When HfZrTa₂Si₄ (hafnium zirconium tantalum silicide) (Pmmm, No. 47) is calculated with DFT (PBEsol), the calculated density is 9.452 g cm⁻³, the average distance from each atom to its closest neighbor is 2.624 angstrom, the length of lattice vector a is 3.692 angstrom, the b-axis length is 4.667 angstrom, the c is 7.585 angstrom and the avg. NN distance at the Ta site (12 neighbors) is 2.849 angstrom.
When Ge₃Sb₄ (P31c, No. 159) is calculated with SevenNet-l3i5 (machine-learned potential), the second-order elastic constant C44 is 6.43 GPa.
We ran PBE+D3(BJ) on AlB₅N₆ (P6̄2m, No. 189) (at 1.5 GPa) and found that its relative volume change is -4.045 %.
We ran DFT (PBEsol) on Mg2Hg3Te5 (Imm2) and found that its CBM effective mass is 0.04 m_0.
We ran DFT (PBEsol) on GaN (gallium nitride) (Fm3̄m, No. 225) (on the lattice of ScN) and found that its density of states N(E) averaged over approximately E_F ± 0.2 eV is 0.233 states/eV per atom and its average v_F is 3.004 10⁵ m/s.
When Ba3Al2In2 (Immm) is calculated with MS2, the density of states N(E) averaged over approximately E_F ± 0.2 eV is 1.049 states/eV per atom.
When S₃SeTiZr (P3m1, No. 156) (-1% uniaxial strain along [11-20]) is calculated with r2SCAN+D3(BJ), the average volume per atom is 21.4 Å3/atom.
When CdZnS₂ (cadmium zinc sulfide) (P3m1, No. 156) (on the lattice of CdZnSe2) is calculated with hybrid DFT (HSE06), the theoretical band-gap energy is 2.17 eV.
We ran PET-OMat-S+D3(BJ) (machine-learned potential) on In₃GaSe₄ (indium gallium selenide) (Pm, No. 6) (-2.4% uniaxial strain along [100]) and found that its average volume per atom is 27.8 Å3/atom.
We ran PET-MAD-S 1.6+D3(BJ) (machine-learned potential) on GeSSe (P3m1, No. 156) and found that its average volume per atom is 21.2 Å3/atom.
In the lab, C (Fmmm) shows a highest zone-centre phonon of 1584 cm⁻¹ (nanostructure, Raman). When C (Fmmm, No. 69) (+2% uniaxial strain along [100]) is calculated with optB88-vdW (remark: without LO-TO splitting), the highest-frequency Γ mode without LO–TO splitting is 1531 1/cm.
We ran DFT (PBE) on SrZrO3 (Amm2) (remark: doubtful) and found that its orientationally averaged effective hole mass (harmonic average) is 1.390 m_0.
When C2/c FeO₃Si clinopyroxene (spins ferromagnetic) is calculated with revTPSS, the net spin moment is 0.80 μB/atom.
When AlAs₂CuP₂ (C2, No. 5) (-0.5% biaxial strain in the (001) plane) is calculated with DFT (PBEsol), the theoretical band-gap energy is 0.90 eV.
We ran EAM (force field) on antifluorite Mg₂Pb (-0.75% biaxial strain in the (001) plane) and found that its elastic strain energy is -0.125 meV/atom and its average in-plane stress (tensile positive) is 0.093 GPa.
We ran PBE+D3(BJ) on TiPS3 (R-3) (-2% biaxial strain in the (0001) plane) and found that its net spin moment is 0.13 μB/atom.
When Mo4S4SeTe3 (Pm) is calculated with DFT (LDA), the orientationally averaged effective hole mass (harmonic average) is 1.214 m_0.
We ran CHGNet 0.3.0+D3(BJ) (machine-learned potential) on HfPtS4 (P2/m) (+3% biaxial strain in the (100) plane, other dimensions held) (remark: doubtful: it relaxed to a cell whose proportions differ from the given one's by over 8%) and found that its elastic strain energy is 12.85 meV/atom and its average in-plane stress (tensile positive) is 3.287 GPa.
Experimentally, unstrained ReSSe (alloy, P-1) has an optical gap of 1.39 eV (exciton peak in optical absorption). We ran rev-vdW-DF2 on ReSSe (P-3m1) (-1% biaxial strain in the (0001) plane) and found that its theoretical band-gap energy is 0.00 eV.
We ran DFT (LDA) on zinc-blende NNb (F4̄3m, No. 216) and found that its density of states N(E) averaged over approximately E_F ± 0.2 eV is 0.660 states/eV per atom and its energy relative to the I41md phase is 489.5 meV/atom.
In experiments on O2Si (P6222) at ambient pressure, the volume is 13.23 Å³/atom (diffraction). We ran DFT (PBE) on O₂Si (P6₂22, No. 180) (at 5 GPa) and found that its average volume per atom is 13.5 Å3/atom.
When AlAsGaN (Pm, No. 6) is calculated with DFT (PBE), the Al-site bond distance averaged over the first neighbor shell is 1.956 angstrom.
We ran DFT (r2SCAN) on MgZnSn₄O₁₀ (magnesium zinc tin oxide) (Amm2, No. 38) (+1% biaxial strain in the (001) plane) and found that its length of lattice vector a is 10.36 angstrom, its b-axis length is 3.984 angstrom, its c is 10.26 angstrom, its calculated density is 5.681 g cm⁻³, its average distance from each atom to its closest neighbor is 2.017 angstrom and its d_min(Zn–first shell) is 1.954 angstrom.
When TaNbO5 (Pm) (-1.5% uniaxial strain along [001]) is calculated with DFT (PBE), the elastic strain energy is 1.364 meV/atom and the uniaxial stress (+ tensile, − compressive) is -1.887 GPa.
Experimentally, Ca2CoOsO6 (P21/c) has a saturation moment per atom of 0.177 μB (powder, 5 K, SQUID hysteresis loop to 5 T). We ran DFT (r2SCAN) on Ca₂CoOsO₆ (calcium cobalt osmium oxide) (P2₁/c, No. 14) and found that its net spin moment is 0.30 μB/atom.
We ran DFT (PBEsol) on PtNi₄Si₅ (platinum nickel silicide) (P4/mmm, No. 123) and found that its density of states N(E) averaged over approximately E_F ± 0.2 eV is 0.323 states/eV per atom.
In the lab, unstrained CuLaOS (P4/nmm) shows a volume of 17.00 Å³/atom (diffraction). We ran PET-MAD-S 1.6 (machine-learned potential) on CuLaOS (P4/nmm, No. 129) (-3% uniaxial strain along [110]) and found that its average volume per atom is 16.6 Å3/atom.
When H₃LiNbO (P1̄, No. 2) is calculated with DFT (PBEsol), the theoretical band-gap energy is 0.00 eV.
When HfNi2Si2 (I4/mmm) (-0.8% biaxial strain in the (001) plane) is calculated with DFT (PBE), the length of lattice vector a is 3.722 angstrom, the c is 9.771 angstrom, the calculated density is 8.636 g cm⁻³, the average distance from each atom to its closest neighbor is 2.386 angstrom, the d_min(Si–first shell) is 2.265 angstrom and the largest Si–ligand distance in the first coordination shell is 2.305 angstrom.
Measurements on CSi (3C, F-43m) find a smallest direct gap of 6.0 eV (298 K). We ran HSE06@PBE on CSi (P6₃mc, No. 186) and found that its theoretical direct band gap is 4.133 eV.
In the lab, unstrained Pd3Fe (Pm-3m) shows an ordered moment of 2.86 μB (for Fe, ordered alloy, neutron diffraction). When the Pd-Fe compound Pd₃Fe (R3̄m, No. 166) (on the lattice of Ni3Fe) is calculated with DFT (PBEsol), the density of states N(E) averaged over approximately E_F ± 0.2 eV is 0.947 states/eV per atom, the average v_F is 4.321 10⁵ m/s, the spin polarization near E_F is 13.14 % and the maximum spin magnetic moment on a single atom is 2.403 Bohr magnetons.
Experimentally, InSb (F-43m) has a density of 5.775 g/cm³ (298 K). When InSb (indium antimonide) (P6₃/mmc, No. 194) is calculated with DFT (PBE), the calculated density is 6.691 g cm⁻³, the average distance from each atom to its closest neighbor is 3.087 angstrom, the length of lattice vector a is 4.274 angstrom, the c is 7.421 angstrom and the minimum distance from In to any other atom is 3.087 angstrom.